Computed values

Ti6Sn2O (I4/mmm), (111) surface by DFT-r2SCAN -> work function φ 4.2 eV
Ru$_3$Rh intermetallic (No. 194), (10$\bar{1}$1) face by DFT-r2SCAN -> surface energy γ 3.1 J m-2
CaBi$_2$Te$_4$ (calcium bismuth telluride) (No. 166) by rev-vdW-DF2 -> volumetric mass density 6.70 g/cm3, signed distance to the hull of all other phases (positive above) 24 meV atom⁻¹
Sr$_2$V$_3$O$_9$ (strontium vanadium oxide) (No. 9) by r2SCAN+U, with HSE06's ε∞ -> highest zone-centre phonon wavenumber with the longitudinal-optical (LO) correction 978 cm-1, greatest of the three principal refractive indices 1.98
AgMg2GaSe4 (I-42m), (211) surface by DFT-r2SCAN -> surface energy γ 0.6 J m-2
Ag$_2$TeO$_3$ (No. 14) by DFT-r2SCAN -> magnetic moment per atom 0.0 μB per atom
TiNbSbO$_6$ (No. 2) by HSE06, with a core hole -> largest O 1s core-level shift between sites in HSE06 0.78 eV
Ca$_4$SbBr$_5$ (No. 65) by r2SCAN+rVV10 -> elastic shear modulus 15 GPa, tensile modulus 38 GPa
BaAl$_2$Se$_4$ (barium aluminum selenide) (No. 66) by r2SCAN+rVV10 -> volumetric mass density 4.21 g/cm3, signed distance to the hull of all other phases (positive above) -57 meV atom⁻¹, cohesive energy 4.45 eV/atom [experimental value: BaAl2Se4 (P4/nnc): density 4.18 g/cm³ (directly measured density)]
Sr3CaIr2O9 (P-3m1), (01-12) surface by DFT-r2SCAN -> surface energy γ 0.9 J m-2
In$_5$Bi$_3$ intermetallic (No. 140) by r2SCAN+rVV10 -> volumetric mass density 8.85 g/cm3, signed distance to the hull of all other phases (positive above) 54 meV atom⁻¹, cohesive energy 2.58 eV/atom, DOS at the Fermi level 0.49 per eV per atom
Ag$_2$HgSiSe$_2$S$_2$ (No. 1) by r2SCAN+rVV10 -> volume 23 A^3/atom
Li$_3$NiFe$_4$O$_8$ (lithium nickel iron oxide) (No. 1) by r2SCAN+U -> bulk modulus 152 GPa
Lu6Mn23 (Fm-3m), (110) surface by DFT-r2SCAN -> surface energy γ 1.7 J m-2
Sr$_2$Si$_3$O$_8$ (No. 14) by r2SCAN0, of the electrons alone, at long wavelengths -> birefringence 0.024, real part of the refractive index 1.576
Cu$_2$ZnSnTe$_3$Se (No. 8) by r2SCAN+rVV10, with independent particles -> Im(ñ) of the film at 365 nm 1.38, index of refraction of the film at 365 nm 3.42
YHg (Pm-3m) by revTPSS -> volumetric mass density 9.61 g/cm3, DOS at the Fermi level 1.05 per eV per atom
CuAl$_3$Sb$_2$Te$_2$ (No. 115), temperature: 300, grain: 20, mass of: Sb, mass: 74.9 by Boltzmann equation in the hybrid HSE06, with Sb's mass set to 74.9 -> HSE06 mean phonon thermal conductivity κ$_{ph}$ from the Boltzmann transport equation for 20 nm grains at room temperature with the mass of one atomic species altered 2.74 W m⁻¹ K⁻¹
Ta$_2$Se (tantalum selenide) (No. 129) by optB86b-vdW -> volume 19 A^3/atom [experimental value: volume 18.67 Å³/atom (diffraction)]
Hf$_6$NiAl$_2$ intermetallic (No. 189), (10$\bar{1}$0) face, spin-unpolarized by DFT-r2SCAN -> work function φ 4.1 eV
Sc3Rh4Cu (R-3m) by DFT-r2SCAN -> r2SCAN resistivity of a square wire of width 8 nm at room temperature, including any spin-orbit correction 30.8 uOhm cm, Drude relaxation time at room temperature (r2SCAN, with any spin-orbit correction) 25.7 fs, ρ$_{ph}$(77 K) from Ziman's formula (r2SCAN, with any SOC correction) 1.88 uOhm cm, Drude plasma frequency from r2SCAN, SOC-corrected where applicable 4.03 eV, phonon-limited temperature coefficient of resistivity α (300 K) 0.361 % per K, ratio of worst-direction to best-direction resistivity in r2SCAN, after any SOC correction 1.12
Tb2Te3 (Fddd) by DFT-r2SCAN -> bulk modulus 34 GPa
ZnMnCr4S8 (F-43m) by DFT-r2SCAN -> calculated band gap E$_g$ 1.0 eV
Na$_4$CuO$_3$ (sodium copper oxide) (No. 9) by r2SCANh -> volume 14 A^3/atom
NbN (niobium nitride) (No. 225) by DFT-r2SCAN -> volume 11 A^3/atom [experimental value: volume 10.52 Å³/atom (diffraction)]
CaV2O6 (C2/m) by Boltzmann equation in the hybrid HSE06 -> fractional contribution of the wave-like channel to κ$_{ph}$ at room temperature (BTE, HSE06 force constants) 11.65 %, κ$_{ph}$ anisotropy ratio (max/min, 300 K, HSE06-BTE) 3.21, HSE06-BTE phonon thermal conductivity at room temperature, minimised over all directions 1.82 W m⁻¹ K⁻¹, average phonon linewidth-to-frequency ratio at room temperature from the Boltzmann transport equation with HSE06 3.68 %, average κ$_L$ at room temperature (HSE06, BTE) 3.59 W m⁻¹ K⁻¹, κ$_l$,avg (HSE06, T = 300 K, grain size 20 nm) 2.55 W m⁻¹ K⁻¹
Rb2HgSnTe4 (rubidium mercury tin telluride) (I-42m), (100) face by DFT-r2SCAN -> surface energy γ 0.2 J m-2
Sb$_{10}$Te$_3$ (No. 166) by DFT-r2SCAN -> daylight transmittance at a film thickness of 10 nm 8 %, −ε′/ε″ (633 nm) 0.17, reflectance R at λ = 633 nm 71 %, variation of reflectance R with polarisation at 633 nm 0 points, avg. imaginary dielectric constant from band-to-band transitions (800–2500 nm) 49.7, ⟨σ$_{abs}$⟩/V over the 700–1350 nm band for a small sphere in H₂O 2.1 μm² per μm³
Y$_3$InO$_6$ (yttrium indium oxide) (No. 148) by DFT-r2SCAN -> a-axis lattice thermal conductivity at room temperature (r2SCAN, phonon BTE) 12.56 W m⁻¹ K⁻¹, κ$_{ph}$(300 K) parallel to b from the Peierls–Boltzmann equation at the r²SCAN level 12.56 W m⁻¹ K⁻¹, lattice thermal conductivity κ$_L$ in the c direction at room temperature from the phonon BTE with the r2SCAN functional 11.78 W m⁻¹ K⁻¹, Λ at κ$_{cum}$/κ$_L$ = 0.5 (r2SCAN phonon BTE, 300 K) 99.0 nm, direction-averaged phonon thermal conductivity of the isotopically pure crystal at room temperature from the Boltzmann transport equation with r2SCAN 12.30 W m⁻¹ K⁻¹, proportion of heat-carrying phonon scattering due to four-phonon interactions in an r2SCAN BTE calculation at room temperature 2.5 %
Cd3SbI2Cl (Pm) by r2SCAN+rVV10 -> volumetric mass density 4.98 g/cm3, signed distance to the hull of all other phases (positive above) 55 meV atom⁻¹, cohesive energy 2.16 eV/atom
Ag$_2$BeSiTe$_4$ (No. 121) by DFT-r2SCAN -> elastic shear modulus 18 GPa, tensile modulus 49 GPa
ScHfRh2 (I4/mmm) by DFT-r2SCAN -> volumetric mass density 10.54 g/cm3, signed distance to the hull of all other phases (positive above) 22 meV atom⁻¹, cohesive energy 6.31 eV/atom, DOS at the Fermi level 0.69 per eV per atom